Calculated properties

crystal	symmetry	case	theory	remark	result	observed
Ho2SeS2	Fddd	-	hybrid DFT (HSE06)	4f levels left out	calculated least direct gap 2.31 eV	-
Cd2MgTe3	Cc, No. 9	-	r2SCAN+rVV10	-	shear modulus 13 GPa; Young's modulus 36 GPa	-
alpha-BFO	-	start: r²SCAN	G0W0 from r2SCAN	-	band gap by G0W0 from r2SCAN 2.81 eV; least direct gap within one spin by G0W0 from r2SCAN 2.90 eV; splitting of the conduction edge between the spins by G0W0 from r2SCAN 0.00 eV; splitting of the valence edge between the spins by G0W0 from r2SCAN 0.00 eV	-
perovskite VTbO3	Pnma, No. 62	-	DFT (r2SCAN)	4f moments left out; the magnetic order is undecided	largest atomic moment 1.47 μB; magnetisation 0.00 T; lead of parallel spins over the best other order -0.8 meV per magnetic atom	ordered moment = 7.89 μB (single crystal, for Tb, 9.5 K, single-crystal neutron diffraction)